{"compound": "BaCu2O(AsO4)", "space_group": "P212121", "method": "r2SCAN meta-GGA", "calculated E_g [eV]": 0.96}
{"compound": "Sn16Cd7Mg8GeP32", "space_group": "P-4, tetragonal", "method": "HSEsol", "calculated E_g [eV]": 0.54}
{"compound": "CaNa2P2O7", "space_group": "P-1, triclinic", "system": "(001) surface", "method": "r2SCAN meta-GGA", "surface energy σ [J m-2]": 0.53}
{"compound": "famatinite Cu3SbS4", "method": "r²SCAN+rVV10", "ρ [g/cc]": 4.79, "cohesive energy [eV atom⁻¹]": 3.73, "electronic density of states at the Fermi level N(E_F) [per eV per atom]": 0.128, "experimental value": "density = 4.635 g/cm³ (famatinite, 300 K)"}
{"compound": "Ti2LuN2", "space_group": "Immm, orthorhombic", "system": "(105) surface", "method": "r2SCAN meta-GGA", "surface energy σ [J m-2]": 1.75}
{"compound": "TaTiInO6", "space_group": "P312, trigonal", "system": "(10-12) surface", "method": "r2SCAN meta-GGA", "surface energy σ [J m-2]": 1.03}
{"compound": "CrLaSrO4", "space_group": "I4mm, tetragonal", "method": "r²SCAN+U", "ρ [g/cc]": 6.11, "decomposition energy (negative if stable) [meV per atom]": -21}
{"compound": "AlKGeO4", "space_group": "P2_1, monoclinic", "system": "(001) surface", "method": "r2SCAN meta-GGA", "surface energy σ [J m-2]": 0.54}
{"compound": "Ba3Na2H4SBr2", "space_group": "I4/mmm, tetragonal", "method": "HSEsol", "total magnetic moment per atom [μB per atom]": 0.00}
{"compound": "Bi3Lu5S12", "space_group": "C2, monoclinic", "method": "r²SCAN+rVV10", "incompressibility [GPa]": 50}
{"compound": "CuTaO3", "space_group": "R-3c", "system": "(02-21) surface", "method": "r²SCAN+U+rVV10", "surface energy σ [J m-2]": 1.23}
{"compound": "Cu2BiAsS4", "space_group": "Pmn2_1, orthorhombic", "method": "r²SCAN+D4", "formation energy from the elements [eV atom⁻¹]": -0.29}
{"compound": "PdTlRbI4", "space_group": "Pmmm, orthorhombic", "method": "vdW-DF-cx", "formation energy from the elements [eV atom⁻¹]": -0.66}
{"compound": "HfSc4Pb2O12", "space_group": "P1, triclinic", "system": "neutral vacancy on the O sublattice (V_O)", "method": "r2SCAN meta-GGA", "change in total supercell magnetisation on introducing a vacancy [Bohr magnetons]": 0.00}
{"compound": "TiAlLaBaO6", "space_group": "P4mm, tetragonal", "system": "(110) surface", "method": "r2SCAN meta-GGA", "surface energy σ [J m-2]": 1.31}
{"compound": "SnZnRu2", "space_group": "Fm-3m, cubic", "system": "(110) surface", "method": "r2SCAN meta-GGA", "remark": "on (110), next to Ru", "activation barrier E_a for dissociative adsorption of H2O(g) calculated with the r2SCAN functional [eV]": 0.22, "r2SCAN H2O* dissociation barrier [eV]": 0.68, "H2O dissociation TS energy (r2SCAN) [eV]": 0.22, "E_FS(H2O dissociation, adjacent fragments, r²SCAN) [eV]": -0.38}
{"compound": "Cd2O(O2)", "space_group": "P21/c", "method": "r2SCAN meta-GGA", "ρ [g/cc]": 6.82, "decomposition energy (negative if stable) [meV per atom]": 276, "cohesive energy [eV atom⁻¹]": 2.87}
{"compound": "Ba4In3TcO12", "space_group": "Im-3m", "method": "r2SCAN meta-GGA", "V/N [A^3/atom]": 14.7}
{"compound": "Ga3InN4", "space_group": "Pmn2_1, orthorhombic", "system": "(110) surface", "method": "r2SCAN meta-GGA", "surface energy σ [J m-2]": 1.78}
{"compound": "alpha-PtO2", "space_group": "P-3m1, trigonal", "method": "r²SCAN+rVV10", "incompressibility [GPa]": 100, "experimental value": "PtO2 (Pa-3): bulk modulus = 314 GPa"}
{"compound": "In2SrS4", "space_group": "I422, tetragonal", "method": "r²SCAN+rVV10", "total magnetic moment per atom [μB per atom]": 0.00}
{"compound": "Ca8Ga12O27", "space_group": "R3m, rhombohedral", "method": "HSEsol", "total magnetic moment per atom [μB per atom]": 0.00}
{"compound": "TiAl2O5", "space_group": "Pnma, orthorhombic", "method": "r2SCAN meta-GGA", "formation energy from the elements [eV atom⁻¹]": -3.27, "experimental value": "TiAl2O5 (Cmcm): formation enthalpy = -2625.5 kJ/mol (298 K)"}
{"compound": "Nb2Sn2O7 pyrochlore", "method": "r²SCAN+rVV10", "ρ [g/cc]": 5.99, "decomposition energy (negative if stable) [meV per atom]": 142, "cohesive energy [eV atom⁻¹]": 5.96}